compound	space group	case	theory	remark	result	experiment
Fe9Hf2Sc	R-3m, no. 166	under biaxial strain of +1.5% in the (0001) plane	DFT-r2SCAN	-	density of states within about 0.4 eV of the Fermi level 0.541 states/eV per atom; spin polarisation near the Fermi level -15.42 %; largest spin moment on one atom 2.502 μB	-
PbSnSTe	I-4m2	-	SG4	-	volume 28.4 Å³/atom	-
WTa2Hf3N6	P3m1, no. 156	+3% axial strain along [11-20] at fixed cross-section	WC	-	density of states within about 0.4 eV of the Fermi level 0.345 states/eV per atom	-
La2SiBr2	R-3m	-	DFT (LDA)	-	mean electron mass 0.30 m_e	-
Na2HgSiS3Se	Cm	-	GW (G₀W₀@PBE)	-	calculated smallest direct gap 2.867 eV	-
Ti2Nb4Ni9	P-1	-	DFT-HSE06	-	density of states within about 0.4 eV of the Fermi level 0.631 states/eV per atom	-
BaSi7P10	P1, no. 1	-	DFT-r2SCAN	-	volume 20.6 Å³/atom	-
RhPtCa2Si2	P21/m, no. 11	under biaxial strain of +0.75% in the (001) plane	AM05	-	density of states within about 0.4 eV of the Fermi level 0.569 states/eV per atom	-
Al6CuPtRu	P4mm, no. 99	-	DFT (LDA)	-	density of states within about 0.2 eV of the Fermi level 0.393 states/eV per atom	-
MnRu2In3	P4/mmm	-	DFT-PBEsol	-	lowest optical phonon at the zone centre (negative if imaginary) 84.65 cm⁻¹	-
TaK3SeTe3	R3m, no. 160	-	DFT-PBEsol	without LO-TO splitting	top optical phonon 278 cm-1	-
CaGa	Pnma	-	DFT-r2SCAN	-	bulk modulus 41 GPa	-
FeTa6C3S6	C2/m, no. 12	-	DFT-PBEsol	-	mean distance from the Fe site to its 6 nearest neighbours 2.270 Å	-
rock-salt ScSb	-	-	DFT (LDA)	-	density of states within about 0.2 eV of the Fermi level 0.184 states/eV per atom; mean Fermi velocity 7.029 10⁵ m/s; shear modulus (Hill average) 40.70 GPa; Young's modulus (Hill average) 104.0 GPa; elastic constant C11 186.2 GPa; elastic constant C12 24.17 GPa	-
Ir3Mo	P63/mmc, no. 194	uniaxial strain ε = +1.5% along [1-100]	PET-OMAD-S (machine-learned potential)	-	energy relative to the unstrained cell 4.689 meV/atom; uniaxial stress, positive in tension 6.781 GPa	-
InNaAsH	P63mc, no. 186	-	DFT-r2SCAN	-	bulk modulus 31 GPa	-
Sn2As2Se5	P-3m1, no. 164	-	rev-vdW-DF2	-	energy of formation -0.26 eV/atom	-
WHfO4	P4/nmm, no. 129	under biaxial strain of -1% in the (001) plane	DFT-r2SCAN	-	volume 10.1 Å³/atom	-
Hf6Co4Cu5Au	Amm2	-2.4% uniaxial strain along [001]	r2SCAN+rVV10	-	density of states within about 0.4 eV of the Fermi level 0.701 states/eV per atom; energy relative to the unstrained cell 4.273 meV/atom; uniaxial stress, positive in tension -3.403 GPa	-
Pb2VO4	I4/mmm	-	optB88-vdW	-	net moment 0.14 μB/atom	-
C6H4Br2O2S	Pc, no. 7	under biaxial strain of +2% in the (001) plane	r2SCAN+D3(BJ)-ATM	-	hole mass (harmonic mean over directions) 7.239 m_e; energy relative to the unstrained cell 0.489 meV/atom; mean in-plane stress, positive in tension 0.284 GPa	-
InHoSe2	R-3m, no. 166	-	r2SCAN+SOC	-	net moment 0.97 μB/atom	-
Mn3Ge	I4/mmm, no. 139	-	DFT-PBEsol	-	lattice constant a 3.673 Å; lattice constant c 6.977 Å; density 8.376 g/cm³; mean distance to the nearest neighbour 2.533 Å	a = 3.816, c = 7.261 Å (tetragonal D0_22 Heusler)
rock-salt YN	Fm-3m, no. 225	under biaxial strain of -1.6% in the (110) plane	SOGGA	-	volume 13.9 Å³/atom	unstrained YN (Fm-3m): volume = 14.65 Å³/atom (diffraction)
CrLiCs2H6	P-3m1, no. 164	(0001)-layered antiferromagnetic order	vdW-DF2	-	largest spin moment on one atom 2.667 μB	-
AlGaIn6N8	P3m1, no. 156	under biaxial strain of +2.4% in the (0001) plane	PET-OMat-S (machine-learned potential)	-	energy relative to the unstrained cell 13.54 meV/atom; mean in-plane stress, positive in tension 5.902 GPa	-
SiBr3	R-3	-	HSE06+D3	-	calculated smallest direct gap 5.366 eV; shear modulus (Hill average) 2.48 GPa; Young's modulus (Hill average) 6.27 GPa; elastic constant C11 9.13 GPa; elastic constant C12 2.61 GPa; elastic constant C13 1.28 GPa	-
TiRu4NiAl2	R-3m	-	OFR2	doubtful: it includes the strain energy of another functional's geometry	energy of formation -0.51 eV/atom	-
PbS2	P63mc, no. 186	-	B3PW91	-	calculated smallest direct gap 1.299 eV	-
Pb2KRbP2	P3m1, no. 156	-	DFT-PBEsol	doubtful	mean electronic relative permittivity 10.54; long-wavelength refractive index (mean over directions) 3.247	-
C14H14N4O6	P-1	-	r2SCAN+D3(BJ)	-	volume 8.7 Å³/atom	volume = 9.08 Å³/atom (100 K, diffraction)
Tl2LiMnH6	P-3m1	-	DFT-PBEsol	-	bulk modulus 21 GPa	-